DFT results

With DFT (LDA), we obtain for RbZnF3 (Pm-3m) a density ρ of 5.254 g/cm^3, a ⟨dNN⟩ of 2.185 Å, a unit-cell edge length a of 4.035 Å and a Zn-site bond length averaged over the 6 nearest neighbours of 2.017 Å. In the lab, RbZnF3 (Pm-3m) shows a = 4.11 Å (cubic perovskite, low-temperature phase). Calculations on Al2PAs (R3m) with DFT (PBE) yield a harmonic mean of the directional hole effective masses of 0.279 mₑ, a VRH shear modulus G of 43.27 GPa, a VRH Young's modulus of 108.8 GPa, a single-crystal elastic constant C11 of 140.2 GPa and a single-crystal elastic constant C12 of 46.03 GPa. Calculations on tetragonal Al₃GaP₂Sb₂ (P-4m2, tetragonal) (+2% biaxial strain parallel to (001)) with SevenNet-l3i5 (machine-learned potential) yield a V/N of 25.3 Å³/atom. Calculations on orthorhombic tantalum tungsten molybdenum phosphide (TaWMo₂P₄) (Pmm2, orthorhombic) with DFT (PBE) yield a mean density of states in a window of roughly ±0.2 eV centred on EF of 0.384 states/eV per atom. With SCAN, we obtain for monoclinic ordered TiSi₀.₆₂₅Ge₀.₃₇₅ (Pm, monoclinic) (-1% biaxial strain parallel to (001)) a theoretical energy band gap of 0.00 eV. With optB86b-vdW, we obtain for tetragonal BiIn₂Sb (P4mm, tetragonal) (at 1.5 GPa) (remark: doubtful) an avg. Fermi velocity vF of 6.708 10⁵ m/s. Calculations on tetragonal ordered GeSe₀.₂Te₀.₈ (I4/mmm, tetragonal) with DFT (r2SCAN) (remark: doubtful: the gap is so narrow that the bands may be crossed or inverted) yield a theoretical lowest direct band-gap energy E_dir of 0.149 eV. Calculations on In2AlP2As (P3m1) (at 1 GPa) with DFT (PBE) (remark: without LO-TO splitting) yield a highest Γ-point phonon frequency of 419 1/cm. With DFT (PBEsol), we obtain for ZnGeCSe (I212121) (+1.5% biaxial strain in the (100) plane) a strain energy per atom of 2.857 meV per atom and a mean in-plane stress σ∥ (positive = tensile) of 2.023 GPa. Calculations on orthorhombic potassium lanthanum hafnium oxide (KLaHf₂O₆) (Amm2, orthorhombic) (relaxed from the Cm phase) with DFT (PBE) yield an E_form of -3.31 eV/atom. With SevenNet-l3i5 (machine-learned potential), we obtain for monoclinic ordered Zr₀.₄Ti₀.₆N (C2/m, monoclinic) (remark: without LO-TO splitting) a highest Γ-point phonon frequency of 575 1/cm. With DFT (PBE), we obtain for MnCd3 (P4/mmm) (+0.75% shear strain between [100] and [001]) a mean density of states in a window of roughly ±0.4 eV centred on EF of 0.519 states/eV per atom, a maximum spin magnetic moment on a single atom of 3.691 μB, a strain energy per atom of 0.120 meV per atom and a shearing stress of 0.253 GPa. Calculations on monoclinic Ga₂NP (Pm, monoclinic) with DFT (PBEsol) yield a unit-cell edge length a of 6.079 Å, a length of lattice vector b of 3.503 Å, a c-axis length of 11.59 Å, a density ρ of 4.963 g/cm^3, a ⟨dNN⟩ of 2.076 Å and a lattice angle β of the conventional cell of 90.17 deg. Calculations on tetragonal GaSe (gallium monoselenide) (I4/mcm, tetragonal) with PBE0 (remark: doubtful) yield a theoretical energy band gap of 1.24 eV. Experimentally, GaSe (phase not stated) has a band gap of 2.03 eV. Calculations on cubic perovskite SrFeO3 (Pm-3m) (no spin) with hybrid DFT (HSE06) yield a theoretical energy band gap of 0.00 eV. When SrFeO3 (Pm-3m) is measured, the band gap is 0.0 eV (film, ellipsometry). With PET-OMat-S (machine-learned potential), we obtain for cubic NbN (niobium(III) nitride) (Fm-3m, cubic) (remark: without LO-TO splitting) a highest Γ-point phonon frequency of 329 1/cm. Calculations on ZrGeSi2O8 (P3m1) (on the lattice of TiGeSi2O8) with AM05 yield an electron band mass of 0.79 mₑ. With PW91, we obtain for orthorhombic ordered Hf₀.₂₅Ti₀.₇₅Si (Pmn2₁, orthorhombic) (-1% biaxial strain parallel to (001)) (remark: doubtful: the average over energy may be far from the value at the Fermi level itself, and can even change the other way) a mean density of states in a window of roughly ±0.4 eV centred on EF of 0.386 states/eV per atom. With DFT (PBE), we obtain for orthorhombic HfMoO₈TiW (Pmmm, orthorhombic) (-2% biaxial strain parallel to (100)) (remark: doubtful: the average over energy may be far from the value at the Fermi level itself, and can even change the other way) a mean density of states in a window of roughly ±0.4 eV centred on EF of 0.701 states/eV per atom. With PET-OMat-S (machine-learned potential), we obtain for orthorhombic MnPtNi₆ intermetallic (Pmm2, orthorhombic) (remark: without LO-TO splitting) a highest Γ-point phonon frequency of 267 1/cm. With DFT (PBEsol), we obtain for tetragonal titanium palladium germanide (TiPdGe) (P4/nmm, tetragonal) an E_form of -0.48 eV/atom. Calculations on cubic KF (potassium fluoride) (Fm-3m, cubic) (under biaxial strain of +2.4% in the (001) plane, other dimensions fixed) with MACE-MPA-0 (machine-learned potential) yield a lowest optical phonon frequency at Γ (imaginary shown as negative) of 135.7 1/cm. With MACE-MPA-0 (machine-learned potential), we obtain for orthorhombic MnFe₂Co₂ intermetallic (Fmmm, orthorhombic) (under biaxial strain of +2.25% in the (001) plane, other dimensions fixed) (remark: doubtful: it relaxed to a cell whose proportions differ from the given one's by over 8%) a strain energy per atom of 11.49 meV per atom and a mean in-plane stress σ∥ (positive = tensile) of 6.891 GPa. With HSE06@PBE, we obtain for cubic Y2O3 (Ia-3) (-2% biaxial strain in the (001) plane) a theoretical lowest direct band-gap energy E_dir of 5.849 eV. When unstrained Y2O3 (Ia-3) is measured, the band gap is 5.5 eV.